## MnPtNi (space group P3m1, #156)
PET-OMat-S (machine-learned potential) results
remark: not the ground state
average volume per atom: 14 Å³ per atom

## FeVO3 (space group R3c, #161), +3% equibiaxial strain in (0001)
DFT (r2SCAN) results
average volume per atom: 10 Å³ per atom

## Cr3Fe3Ir2 (space group P-6m2)
DFT (LDA) results
average volume per atom: 11 Å³ per atom

## Mn5C2 (space group C2/c, #15)
MACE-MPA-0 (machine-learned potential) results
average volume per atom: 9 Å³ per atom
lab value: volume 9.66 Å³/atom (298 K, diffraction)

## Co5Cu3 (space group Fmm2, #42), -0.5% equibiaxial strain in (010)
SevenNet-0 (machine-learned potential) results
average volume per atom: 11 Å³ per atom

## Mo2NbW2C5 (space group R-3m), at 10 GPa
DFT-PBEsol results
average volume per atom: 10 Å³ per atom

## Cd5S4Te (space group R3m)
PET-OMAD-S+D3(BJ) (machine-learned potential) results
average volume per atom: 26 Å³ per atom

## Li2NbSbSe6 (space group R-3, #148)
PET-OMAD-S (machine-learned potential) results
average volume per atom: 22 Å³ per atom

## orthorhombic NiGe (space group Pnma), +0.8% uniaxial strain along [100]
DFT-PBE results
average volume per atom: 14 Å³ per atom
lab value: unstrained NiGe (Pnma): volume 13.40 Å³/atom (diffraction)

## wurtzite ZnO, -2% uniaxial strain parallel to [0001]
DFT-PBE results
average volume per atom: 12 Å³ per atom
lab value: unstrained ZnO (P63mc): volume 11.80 Å³/atom (diffraction)

## TaNbSe5 (space group I4mm)
DFT-PBEsol results
average volume per atom: 39 Å³ per atom

## Ga4As3Bi (space group P-4m2)
SevenNet-l3i5 (machine-learned potential) results
average volume per atom: 26 Å³ per atom

## ZrMoN2 (space group R-3m, #166)
DFT-PBE results
average volume per atom: 11 Å³ per atom

## BiVO4 (space group Cmmm)
DFT (LDA) results
average volume per atom: 13 Å³ per atom
lab value: BiVO4 (Pbcn): volume 13.44 Å³/atom (diffraction)

## A15 Nb3Si
DFT-PBEsol results
average volume per atom: 16 Å³ per atom
lab value: Nb3Si (Pm-3m): volume 18.79 Å³/atom (diffraction)

## CoNi3Ge2Si2 (space group Pm), +0.75% biaxial strain in the (001) plane
PET-OMat-S (machine-learned potential) results
average volume per atom: 13 Å³ per atom